Computed values

SbTeI [Pnma]
functional: hybrid DFT (HSE06)
calculated direct gap Eg^dir: 1.62 eV

LuAu4 [I4/m]
functional: DFT (r2SCAN)
mean atomic volume: 18.5 Å³/atom

CsKCdPb [P21/m], carriers: electrons
functional: PBEsol, with the gap widened to HSE06's
electronic dielectric constant with a scissor shift to the HSE06 band gap: 12.3
static dielectric constant ε0 with a scissor correction to the HSE06 gap: 18.2

K2Sr2Pt [P-3m1]
functional: DFT (r2SCAN)
net magnetization: 0.00 μB per atom

LiBa2NF2 [Immm]
functional: DFT (r2SCAN)
E_f: -2.26 eV/atom

Sc2Ni12P7 [P-6]
functional: DFT (r2SCAN)
mean atomic volume: 11.7 Å³/atom
experiment: volume 12.03 Å³/atom (diffraction)

BaIr2B2 [I4/mmm]
functional: DFT (r2SCAN)
electrical resistivity of a square nanowire 8 nm wide at 300 K (r2SCAN): 43.3 μΩ cm

YTe5 [P4/nmm]
functional: DFT-PBE
density: 5.92 g cm⁻³
energy relative to competing phases: 42 meV per atom
E_coh: 3.29 eV/atom
D(EF): 0.46 per eV per atom

LiSrSn2 [Cmcm]
functional: DFT-PBEsol
ρph(300 K) along the most conductive axis: 23.60 μΩ cm
maximum-to-minimum directional resistivity ratio: 6.99
ρph(77 K) from Ziman's resistivity formula: 7.18 μΩ cm
phonon-limited (1/ρ)(dρ/dT) at T = 300 K: 0.35 % per K
τ_Drude(300 K): 7.1 fs
ħω_p (PBEsol): 4.56 eV

Li3Cu [Pm-3m]
functional: anisotropic Eliashberg theory in PBEsol
critical temperature within the anisotropic Migdal–Eliashberg formalism: 0.4 K

cadmium diarsenide (CdAs2) [I4_122]
functional: DD-RSH-CAM with spin-orbit coupling
calculated band-gap energy: 0.92 eV
experiment: band gap 1.0 eV (approximate value, crystalline)

hexagonal potassium antimonide
functional: optB86b-vdW
net magnetization: 0.00 μB per atom

KLiBaZnF6 [F-43m]
functional: hybrid DFT (HSE06)
calculated band-gap energy: 8.29 eV

La2Os2I [P6_3/mmc]
functional: r2SCAN+rVV10
spin polarization of the current (negative for minority spin): 0.0 %
rms Fermi velocity: 2.00 10⁵ m/s
lowest Drude plasma frequency in any crystal direction: 1.35 eV
resistivity scaling figure of merit ρ0 × λ: 22.8 10⁻¹⁶ Ω m²
ρλ figure of merit along the optimum axis: 18.2 10⁻¹⁶ Ω m²
ρλ along the worst axis: 45.8 10⁻¹⁶ Ω m²

Ba3W2O9 [R-3m]
functional: DFT (r2SCAN)
net magnetization: 0.00 μB per atom

LiSr2PdH5 [Pmmm]
functional: DFT (r2SCAN)
electrical resistivity due to phonon scattering at 300 K in the direction of highest conductivity, calculated with r²SCAN: 37.80 μΩ cm
r2SCAN electrical resistivity anisotropy ratio (max/min): 3.71
r2SCAN electron-phonon resistivity at 77 K in the Ziman approximation: 4.23 μΩ cm
phonon-limited (1/ρ)(dρ/dT) at T = 300 K: 0.539 % per K
Drude mean free time of electrons at 300 K from the r2SCAN functional: 9.6 fs
plasma energy ħω_p (r2SCAN): 3.08 eV